{"compound": "Li3Ag2F5", "space_group": "Immm", "method": "PET-MAD-S 1.6 (machine-learned potential)", "cell volume per atom [A^3/atom]": 10.6}
{"compound": "SnGe2Si3N8", "space_group": "Pm", "method": "DFT (PBEsol)", "cell volume per atom [A^3/atom]": 12.0}
{"compound": "HfSnTe2Se2", "space_group": "C2", "system": "-1.5% uniaxial strain along [100]", "method": "DFT (PBE)", "cell volume per atom [A^3/atom]": 37.9}
{"compound": "tetragonal barium titanate", "space_group": "P4mm", "system": "+0.75% biaxial strain in the (001) plane", "method": "rigid-ion Morse (force field)", "remark": "doubtful", "cell volume per atom [A^3/atom]": 12.9, "expt.": "unstrained BaTiO3 (P4mm): volume = 12.81 Å³/atom (298 K, diffraction)"}
{"compound": "14H-silicon carbide", "system": "-2.4% biaxial strain in the (0001) plane", "method": "PET-MAD-S 1.6 (machine-learned potential)", "cell volume per atom [A^3/atom]": 9.9, "expt.": "unstrained SiC (P3m1): volume = 10.35 Å³/atom (diffraction)"}
{"compound": "rock-salt ZnTe", "space_group": "Fm-3m", "method": "PBEsol+SOC", "cell volume per atom [A^3/atom]": 22.7, "expt.": "ZnTe (F-43m): volume = 28.22 Å³/atom (diffraction)"}
{"compound": "ordered MoS1.5Se0.5", "space_group": "P3m1", "method": "MACE-MPA-0+D3(BJ) (machine-learned potential)", "cell volume per atom [A^3/atom]": 18.3}
{"compound": "delta-tungsten mononitride", "space_group": "P-6m2", "method": "DFT (r2SCAN)", "cell volume per atom [A^3/atom]": 10.2, "expt.": "volume = 10.23 Å³/atom (diffraction)"}